{"formula": "ordered K1.5Rb1.5H2Br", "sg": "C2", "xc": "PET-MAD-S 1.6 (machine-learned potential)", "remark": "without LO-TO splitting", "highest zone-center phonon frequency [cm⁻¹]": 624}
{"formula": "Mn3Sn2", "sg": "Pnma", "case": "-0.75% biaxial strain in the (001) plane", "measured": "unstrained Mn3Sn2 (Pnma): ordered moment = 3 μB (powder, for Mn, neutron diffraction at low temperature)", "xc": "GGA-PBEsol", "density of states within about 0.4 eV of the Fermi level [states/eV per atom]": 0.942, "spin polarisation near the Fermi level [%]": -5.74, "largest spin moment on one atom [μB]": 2.356, "energy relative to the unstrained cell [meV/atom]": 1.329, "mean in-plane stress, positive in tension [GPa]": -1.881}